Calculated properties

We ran DD-r2SCANH with spin-orbit coupling on Cs8Ta6O19 in I4/m and found that its calculated electronic band gap is 6.78 eV. When La6Ir2O in P21/c is calculated with DFT-r2SCAN, the calculated electronic band gap is 0.00 eV. We ran r2SCAN+rVV10 on NbS2 in C2/m and found that its calculated electronic band gap is 0.00 eV. Experimentally, NbS2 (phase not stated) has a band gap of 0 eV (a metal, no gap). When rutile MgF2 is calculated with DFT-r2SCAN, the calculated electronic band gap is 8.07 eV. Experiment gives MgF2 (P42/mnm) a band gap of 12.4 eV (reflectance). We ran G0W0 with spin-orbit coupling on CsKI2 in P4/mmm and found that its calculated electronic band gap is 5.97 eV. We ran DFT-HSE06 on Sr2SiO4 in P21/c and found that its calculated electronic band gap is 6.25 eV. We ran r2SCAN+rVV10 on MoN2H2 in P63/mmc and found that its calculated electronic band gap is 1.96 eV. When Ir2CoGa in I4/mmm (no spin) is calculated with DFT-r2SCAN, the calculated electronic band gap is 0.00 eV. When Sr6CaBi2F10 in Cmmm is calculated with DFT-r2SCAN, the calculated electronic band gap is 0.00 eV. We ran DFT-HSE06 on Ge4Te3Se in R3m and found that its calculated electronic band gap is 0.75 eV. We ran DFT-HSE06 on SrHg3Ti4O12 in R-3 and found that its calculated electronic band gap is 3.51 eV. When Zn3BeSi4N8 in P21 is calculated with DFT-HSE06, the calculated electronic band gap is 5.26 eV.